Computed values

Q: What does PBEsol give for orthorhombic MnCoSi ((001) in-plane biaxial strain of +1%)?
A: The net moment is 1.10 μB per atom.

Q: What does LDA give for PuPd$_{3}$C (space group Pm$\bar{3}$m)?
A: The net moment is 1.01 μB per atom.

Q: What does LDA give for CeAu2Ga2 (space group I4/mmm) (remark: doubtful)?
A: The net moment is 0.14 μB per atom.

Task: estimate the HSE06 result for ScTaCo$_{4}$Ga$_{2}$ (space group P$\bar{6}$m2).
Answer: net moment 0.64 μB per atom

Task: estimate the r²SCAN+D3(BJ) result for Ti$_{2}$VS$_{4}$Te$_{2}$ (space group P3m1) (in the W$_{2}$VS$_{4}$Te$_{2}$ lattice).
Answer: net moment 0.12 μB per atom

Q: What does r2SCAN give for Rh5Co (space group P-3m1)?
A: The net moment is 0.43 μB per atom.

Task: estimate the r2SCAN result for UPb (space group Pm-3m).
Answer: net moment 1.87 μB per atom

Q: What does LDA give for MgMnSi (space group P4/nmm)?
A: The net moment is 0.61 μB per atom.

In the lab, unstrained CuFeO2 (delafossite, rhombohedral, R-3m) shows a saturation moment per atom of 1.25 μB (powder, in a saturating field, 8 K, pulsed-field magnetization).
Q: What does MS2 give for CuFeO2 (space group C2/m) (+2.4% biaxial strain in the (001) plane)?
A: The net moment is 0.00 μB per atom.

Task: estimate the r2SCAN result for Ti$_{4}$NbCo$_{5}$ (space group P4/mmm) (at a pressure of 8 GPa) (remark: doubtful).
Answer: net moment 0.44 μB per atom

Q: What does HSE06+D3 give for beta-O ((0001) in-plane biaxial strain of -2%)?
A: The net moment is 1.00 μB per atom.

Task: estimate the PBEsol result for Fe3Ni (space group P2/m) (+2% uniaxial strain along [100], other dimensions held).
Answer: net moment 2.07 μB per atom

Task: estimate the PBEsol result for FeNi4Zn3 (space group P4/mmm) (-1% biaxial strain in the (001) plane).
Answer: net moment 0.40 μB per atom

Task: estimate the PBEsol result for Bi$_{2}$RuAlO$_{6}$ (space group R$\bar{3}$m).
Answer: net moment 0.10 μB per atom

Task: estimate the optB86b-vdW+SOC result for Cr$_{7}$Ru (space group I4/mmm) (remark: doubtful: a missing or small moment may come from starting with too little spin, or none).
Answer: net moment 0.00 μB per atom

Q: What does PBEsol give for CrVF$_{6}$ (space group R$\bar{3}$) (in the CrMoF$_{6}$ lattice)?
A: The net moment is 0.62 μB per atom.

Q: What does PBEsol give for HfTi$_{2}$VN$_{4}$ (space group Cm)?
A: The net moment is 0.00 μB per atom.

Q: What does PBEsol give for MnAuNiAl (space group Pmmm) (in the MnRhNiAl lattice)?
A: The net moment is 0.94 μB per atom.

Task: estimate the PBEsol result for Ca$_{3}$Mn$_{2}$FeO$_{9}$ (space group P3m1) (in the Sr$_{3}$Mn$_{2}$FeO$_{9}$ lattice).
Answer: net moment 0.27 μB per atom

Q: What does HSE06 give for MnRuGe (space group P6$_{3}$/mmc) (in the MnCoGe lattice)?
A: The net moment is 1.21 μB per atom.

Q: What does MS2 give for CrIrGa (space group P3m1)?
A: The net moment is 1.00 μB per atom.

Q: What does PBEsol+SOC give for BaFeRhO$_{6}$ (space group P312) (at a pressure of 3 GPa) (remark: doubtful)?
A: The net moment is 0.12 μB per atom.

Measurements on FePd (disordered fcc, Fm-3m) find a saturation moment per atom of 1.5 μB (298 K, atomically disordered).
Q: What does vdW-DF-cx give for FePd (space group Pm$\bar{3}$m) (remark: not the ground state)?
A: The net moment is 1.68 μB per atom.

Task: estimate the rVV10 result for Pt4NiCu3 (space group P4/mmm).
Answer: net moment 0.20 μB per atom

Q: What does PBEsol give for Pt$_{7}$Mn$_{4}$ (space group P$\bar{1}$) (remark: not the ground state)?
A: The net moment is 1.49 μB per atom.

Task: estimate the TASK result for Na3CrO4 (space group I-42m).
Answer: net moment 0.12 μB per atom

Task: estimate the PBEsol result for NiCo$_{4}$Pd (space group P3m1).
Answer: net moment 1.24 μB per atom

Q: What does LDA+U give for MnPb$_{3}$O$_{8}$ (space group R$\bar{3}$m)?
A: The net moment is 0.25 μB per atom.

Q: What does PBE+U give for LiCoAs$_{2}$O$_{7}$ (space group C2)?
A: The net moment is 0.00 μB per atom.

Q: What does r2SCAN give for CoNi5 (space group P4/mmm) (+1.5% biaxial strain in the (001) plane, other dimensions held)?
A: The net moment is 0.93 μB per atom.

Task: estimate the PBEsol result for Rh$_{2}$CoPtAl$_{4}$ (space group R$\bar{3}$m) ((0001) in-plane biaxial strain of -2%).
Answer: net moment 0.11 μB per atom

Q: What does LDA (VWN) give for RuNi$_{3}$ (space group Pm$\bar{3}$m) (in the RuPd$_{3}$ lattice)?
A: The net moment is 1.01 μB per atom.